Calculated properties

crystal & symmetry & method & remark & result & observed \\
\hline
Li3PaO4 & I4/mmm & DFT-r2SCAN & - & volume 11 Å³/atom & - \\
orthorhombic U₃Fe₄Ge₄ & Immm, orthorhombic & DFT-PBE & - & net magnetic moment 0.1 μB/atom & - \\
double perovskite Sr₂InSbO₆ & - & an optimally tuned hybrid (PBE-based) & - & tuned share of exact exchange at short range 25.1 %; spread of the Wannier function that it's tuned on 1.08 Å² & - \\
AlTaO4 & C2/m & DFT-HSE06 & - & net magnetic moment 0.0 μB/atom & - \\
Na3MnF6 & P21/c & r2SCAN+U+rVV10 & the magnetic order is undecided & largest atomic moment 3.29 μB; magnetisation 0.38 T; lead of parallel spins over the best other order 0.0 meV per magnetic atom & - \\
HfNI & Pmmn & DFT-HSE06 & - & calculated least direct gap 2.62 eV & - \\
LiNd3YbNiO8 & C2 & r2SCAN+U & 4f levels left out & calculated least direct gap 1.03 eV & - \\
LiAsSe2 & Cm & DFT-PBEsol & - & formation energy -0.6 eV/atom & - \\
tetragonal SiO₂ & I4̄2d, tetragonal & DFT-r2SCAN & - & formation energy -3.0 eV/atom & SiO2 (low-temperature quartz, P3121): formation enthalpy = -911.5 kJ/mol, or -3.149 eV/atom (298 K) \\
rhombohedral KZn₄P₃ & R3̄m, rhombohedral & LAK & - & volume 21 Å³/atom & volume = 20.19 Å³/atom (200 K, diffraction) \\
orthorhombic KCuZrSe₃ & Cmcm, orthorhombic & DFT-PBE & - & density 4.78 g/cm³; cohesive energy 4.21 eV/atom & - \\
trigonal Ta₆CN₂ & P3̄m1, trigonal & DFT-r2SCAN & - & bulk modulus 283 GPa & - \\
triclinic PbSn₂F₆ & P1̄, triclinic & r2SCAN+rVV10 & - & volume 17 Å³/atom & - \\
ThIrSb & F-43m & DFT-PBE & - & formation energy -0.9 eV/atom & - \\
tetragonal RbKLaNbO₅ & P4/nmm, tetragonal & DFT-HSE06 & - & formation energy -2.7 eV/atom & - \\
triclinic Pd₂I₅Br & P1̄, triclinic & r2SCAN+rVV10 & - & formation energy -0.2 eV/atom & - \\